Computed values

Crystal, Symmetry, System, expt., Method, Result
niobium selenide Nb2Se3, #11, +1.2% uniaxial strain along [100], -, DFT (PBE), longest Se–X distance (X = first-shell neighbor) 3.041 Å; average strain perpendicular to the loading direction -0.256 %
hafnium tungsten oxide HfWO5, #107, at 10 GPa, -, DFT (PBE), V/N 18.0 Å3/atom
face-centered cubic iridium, -, -, volume 14.15 Å³/atom (diffraction), DFT (PBE), V/N 14.4 Å3/atom
NaAgClI, P4/mmm, -, -, PET-MAD-S 1.6 (machine-learned potential), lowest q = 0 optical phonon frequency ν_opt (minus sign if imaginary) -57.10 cm-1